PuAl4 intermetallic [Imma, orthorhombic]
functional: PET-OMat-S (machine-learned potential)
remark: not the ground state
shear modulus (VRH average): 47.98 GPa
Hill Young's modulus EH: 118.2 GPa
Hill-averaged Poisson ratio: 0.232
longitudinal acoustic velocity (polycrystalline average): 4.692 km/s
shear sound speed (polycrystalline): 2.771 km/s
θD from elastic constants: 344.3 K

FeBi2HfO6 (iron bismuth hafnium oxide) [P21/c, monoclinic]
functional: PET-OMat-S (machine-learned potential)
remark: without LO-TO splitting
highest phonon wavenumber at q = 0 (without LO–TO splitting): 623 1/cm

MgZr2In intermetallic [P4/mmm, tetragonal]
functional: HSE06 hybrid DFT
near-Fermi-level density of states (DOS, window half-width ≈ 0.4 eV): 0.666 states/eV per atom

Pt9Pd2Au [P4/mmm]
functional: HSE06 hybrid DFT
near-Fermi-level density of states (DOS, window half-width ≈ 0.4 eV): 1.016 states/eV per atom

bismuth monobromide [P-1, triclinic], Se dopant on a Bi site (site 3 of 4), 1 of 16 replaced
functional: r2SCAN meta-GGA
remark: doubtful: it includes the strain energy of another functional's geometry
ΔE_sub: 0.10 eV

sinoite (disilicon dinitride oxide), Na dopant on a Si site, 1 of 12 replaced
functional: r2SCAN meta-GGA
lattice constant a: 9.009 angstrom
b-axis lattice constant: 5.511 angstrom
c-axis lattice parameter: 4.863 angstrom
⟨d⟩ from the doped site to its 4 NNs: 2.329 angstrom
change in cell volume per atom: 1.615 %

ZrV3C4 (zirconium vanadium carbide) [R-3m, rhombohedral], (11-20) surface plane, 6.0-Å-thick slab
functional: r2SCAN meta-GGA
work function: 3.79 eV

cubic LaAlO3 [Pm-3m]
functional: r2SCAN meta-GGA
atomic volume: 10.8 A^3/atom
observed: volume = 11.11 Å³/atom (diffraction)